Simulation summary

rhombohedral Sc2CSe [No. 166] by r²SCAN -> shear elastic modulus 87 GPa, E 211 GPa
hexagonal GaTaSc2C2 [No. 194] by r²SCAN -> shear elastic modulus 103 GPa, E 249 GPa
Cs3ICl2 [P4/mmm] by r2SCAN+rVV10 -> shear elastic modulus 11 GPa, E 27 GPa
Ni2SnSe2 [I4/mmm] by r2SCAN+rVV10 -> shear elastic modulus 24 GPa, E 63 GPa
cubic Hf3Cu4S8 [No. 212] by r2SCAN+rVV10 -> shear elastic modulus 18 GPa, E 51 GPa
CuAl2-type NiZr2 by r²SCAN -> shear elastic modulus 18 GPa, E 52 GPa [experimental value: NiZr2 (I4/mcm): Young's modulus = 76.82 GPa (polycrystal, film, nanoindentation)]
triclinic CuNiZrSc7Ge6 [No. 2] by r²SCAN -> shear elastic modulus 59 GPa, E 149 GPa
cubic Al2Pt2Y3Dy5 [No. 216] by r²SCAN -> shear elastic modulus 31 GPa, E 80 GPa
monoclinic AlMn2BiPbO8 [No. 8] by r2SCAN+U+rVV10 -> shear elastic modulus 47 GPa, E 121 GPa
trigonal MgSrTe2 [No. 156] by r2SCAN+rVV10 -> shear elastic modulus 9.9 GPa, E 27.1 GPa
monoclinic red copper oxide [No. 12] by r2SCAN+U+rVV10 -> shear elastic modulus 5 GPa, E 14 GPa [experimental value: Cu2O (Pn-3m): shear modulus = 10.3 GPa (single crystal, ultrasonic); Cu2O (cuprite, Pn-3m): Young's modulus = 30.12 GPa]
rhombohedral Al7Ta4Th2 [No. 166] by r²SCAN -> shear elastic modulus 81 GPa, E 197 GPa